First-principles data

C9H5N (P-1), at 2 GPa; rVV10; volume: 9.6 Å³/atom; vs lab value: C9H5N (P-1) at ambient pressure: volume 11.28 Å³/atom (120 K, diffraction)
trigonal TiMo3S6Te2 (P3m1), +0.8% biaxial strain in the (0001) plane; r2SCAN+D3(BJ); volume: 20.0 Å³/atom
tetragonal Y2Pt2In (P4/mbm); SevenNet-0 (machine-learned potential); volume: 22.5 Å³/atom
cubic Ni2CuSn (Fm-3m), +0.75% uniaxial strain along [001]; r2SCAN; volume: 13.0 Å³/atom; vs lab value: unstrained Ni2CuSn (Fm-3m): volume 13.05 Å³/atom (diffraction)
monoclinic Cd3Zn3S2Se4 (Cm); Stillinger-Weber (force field); volume: 24.2 Å³/atom
monoclinic Ge3Sn2Se2Te3 (C2/m); PET-OMat-S (machine-learned potential); volume: 27.6 Å³/atom
cubic NbS2 (Pa-3); LDA; volume: 18.1 Å³/atom
orthorhombic NaBa2Sr2B3N6 (Fmmm); AM05; volume: 16.2 Å³/atom
monoclinic Y2In4O9 (Cm); PBEsol; volume: 12.7 Å³/atom
tetragonal AuCu2In2 (I4mm); HSE06; volume: 18.0 Å³/atom
monoclinic BaAuAg (C2/m), -0.75% uniaxial strain along [100]; r2SCAN; volume: 28.7 Å³/atom
RbKHgSb (P-6m2); SevenNet-l3i5 (machine-learned potential); volume: 39.1 Å³/atom
tetragonal Ta2Ti2WRu3 (P4mm); HSE06; volume: 15.3 Å³/atom
orthorhombic Hf6Co4Si3Ge3 (Amm2); PBEsol; volume: 15.2 Å³/atom
tetragonal Ti8AgPdZn2 (I4/mmm), +0.5% uniaxial strain along [001]; r2SCAN+D3(BJ)-ATM; volume: 16.1 Å³/atom
Cu2CdZrTe4 (Aem2); PBEsol; volume: 29.2 Å³/atom